Within LAK, layered lithium cobalt dioxide [R-3m] (on the r2SCAN+U structure) is found to have a calculated energy gap of 2.4 eV.
NaInTe2 [I4/mcm] was studied in revTPSS, where its unit-cell parameter a equals 8.276 Å and its c-axis length equals 7.166 Å. As measured, it has a = 8.33, c = 7.27 Å.
Within G0W0 and the Wannier-Mott model, for the lowest exciton, which may be dark or indirect, antimony selenide iodide (SbSeI) [Pnma] (on the r2SCAN+rVV10 structure) (remark: with the binding by the Wannier–Mott model) is found to have a calculated Eg^opt of 2.13 eV. Measurements on it find an optical gap of 1.63 eV (optical absorption).
cubic barium difluoride [Fm-3m] was studied in HSEsol, where its formation enthalpy equals -4.1 eV/atom. In experiments on BaF2 (Fm-3m), the formation enthalpy is -1207.1 kJ/mol (298 K).